First-principles data

With GGA-PBE, we obtain for a (110) film of InN (about 11 Å thick, with Al for the outermost In) an EA of 4.89 eV.
Calculations on Cd_Ag in Ag2Cl6Re [R-3] (with 25% cadmium) with DFT-LDA yield a cell spin magnetic moment of 5 Bohr magnetons and a maximum spin magnetic moment on a single atom of 1.777 Bohr magnetons.
With GGA-PBEsol, we obtain for the (110) face of AlCuNi [Imm2] (10.5 Å thick film) an average DOS within approximately ±0.2 eV of the Fermi level of 0.493 states/eV per atom.
With PBE+D3(BJ), we obtain for the (110) surface of AuLiGa [F-43m] (6.4 Å film) (remark: doubtful) an average DOS within approximately ±0.2 eV of the Fermi level of 0.357 states/eV per atom.
Calculations on the (11-20) face of WC-type niobium mononitride [P-6m2] (4.4 Å thick film) with PW91 yield a work function of 3.85 eV. In experiments on NbN (phase not stated), the work function is 3.92 eV.
With PBE+D3(BJ), we obtain for an atomically thin sheet of BiSbTe3 [R-3m] (3 layers thick) a cleavage energy E_cl of 0.47 J/m².
With r²SCAN+D3(BJ), we obtain for KRbAgAlF6 [F-43m] (remark: doubtful) a hole effective mass (harmonic mean over directions) of 6.047 mₑ.
Calculations on an atomically thin sheet of cadmium(II) chloride [R-3m] (2 layers thick) with PBEsol+D3 yield a cleavage energy E_cl of 0.26 J/m².
With MACE-MPA-0 (machine-learned potential), we obtain for the (001) face of N5Ti4Zr [Immm] (15.2 Å thick film) a specific surface energy of 2.40 J/m².
Calculations on AlGa3In2N6 [Cm] with PET-OMat-S+D3(BJ) (machine-learned potential) yield a formation energy from the elements of -0.53 eV atom⁻¹.
With GGA-PBE, we obtain for the (100) face of orthorhombic palladium diselenide (9.5 Å thick film) a work function of 4.86 eV. As measured, PdSe2 (puckered pentagonal layered, Pbca) has a work function of 4.88 eV (film, 20 layers, Kelvin probe force microscopy).
With GGA-PBE, we obtain for Al_Ga (site 2 of 2) in Ga2N3Y [P3m1] (1/8 substitution) a substitution energy of -1.62 eV.
With GGA-PBEsol, we obtain for the (110) face of Ge2MoSi2W [P4mm] (9.3 Å thick film) (remark: doubtful: it includes the strain energy of another functional's geometry) a specific surface energy of 2.26 J/m².
Calculations on the (100) face of titanium monosilicide [Cmmm] (14.5 Å thick film) with GGA-PBEsol yield a specific surface energy of 1.74 J/m².
With EAM (force field), we obtain for Fe2NiPt5 [I4/mmm] a bulk modulus K of 242 GPa.
With SevenNet-l3i5 (machine-learned potential), we obtain for TaNbW2O8 [Cmm2] (remark: doubtful: it relaxed to a cell whose proportions differ from the given one's by over 8%) a bulk modulus K of 199 GPa.
With revPBE, we obtain for Ge4Si3Sn [R3m] (remark: doubtful) an average DOS within approximately ±0.4 eV of the Fermi level of 0.068 states/eV per atom.
Calculations on monoclinic gallia with RPBE (remark: doubtful: it includes the strain energy of another functional's geometry) yield a formation energy from the elements of -1.68 eV atom⁻¹. In the lab, it shows a formation enthalpy of -1083.5 kJ/mol (298 K).
Calculations on a neutral Al-on-Ga antisite in GaAl2N3 [Cmc21] (24-atom cell, from the pure elements) with PBE+D3(BJ) (remark: doubtful: it includes the strain energy of another functional's geometry) yield an E_f of -1.89 eV.
With GGA-PBEsol, we obtain for Li2NbO6Ta [R3] a static dielectric constant of 40.9.
Calculations on HfPtS4 [C2/m] with r²SCAN+D3(BJ) yield a bulk modulus K of 37 GPa.
Calculations on the (111) face of cesium hexachlorotellurate [Fm-3m] (11.6 Å thick film) with GGA-PBE (remark: doubtful: it includes the strain energy of another functional's geometry) yield a specific surface energy of 0.01 J/m².
With GGA-PBEsol, we obtain for Mg3Se2Te2Zn [Cmmm] an average DOS within approximately ±0.4 eV of the Fermi level of 0.160 states/eV per atom and a ΔE_mix vs. Cmmm Mg3ZnTe4 and Cmmm Mg3ZnSe4 of 31.75 meV/atom.
Calculations on an atomically thin sheet of vanadium(III) chloride with GGA-PBE yield a net spin moment of 0.50 μB per atom.